First-principles data

Be1 Ge1 Ti1 [No. 129] was studied in r2SCAN, where its formation energy equals -0.41 eV per atom.
Zn(OH)₂·H₂O [No. 43] was studied in r²SCAN+rVV10, where its magnetic moment equals 0.00 μB per atom.
Within r2SCAN, Eu1 Lu1 Sb1 [No. 139] is found to have a formation energy of -0.98 eV per atom.
Within r2SCAN, FeTe [P42/mmc] is found to have a volume of 29.1 Å³ per atom. In the lab, FeTe (P63/mmc) shows a volume of 17.67 Å³/atom (diffraction).
Li2 Na1 Ta1 Te4 [No. 111] was studied in r²SCAN+rVV10, where its density equals 3.79 g/cm³, its energy above competing phases equals 104 meV/atom and its cohesive energy equals 3.54 eV/atom.
Cs2PtAs2 [Cmcm] (start: r²SCAN) was studied in G0W0 from r²SCAN, where its least direct gap by G0W0 from r2SCAN equals 1.35 eV and its excess of the least direct gap over the band gap by G0W0 from r2SCAN equals 0.10 eV.
Within r²SCAN+rVV10, Au1 Hg1 I1 Te1 [No. 24] is found to have a density of 7.88 g/cm³ and a cohesive energy of 2.26 eV/atom.
Within r2SCAN, Re5 V4 W3 [No. 123] is found to have a volume of 14.4 Å³ per atom.
manganese(III) phosphate [No. 14] was studied in r²SCAN+U+rVV10, where its magnetic moment equals 0.00 μB per atom.
Within PBE, MnFeGe [P4/nmm] is found to have a density of 7.61 g/cm³, an energy above competing phases of 18 meV/atom, a cohesive energy of 4.28 eV/atom and a states at Fermi level of 0.57 per eV per atom.
Within r2SCAN, B2 YIn is found to have a theoretical band gap of 0.00 eV.
Within r2SCAN, Ba1 Si1 Zn1 [No. 109] is found to have a density of 4.81 g/cm³, a cohesive energy of 3.10 eV/atom and a states at Fermi level of 0.126 per eV per atom.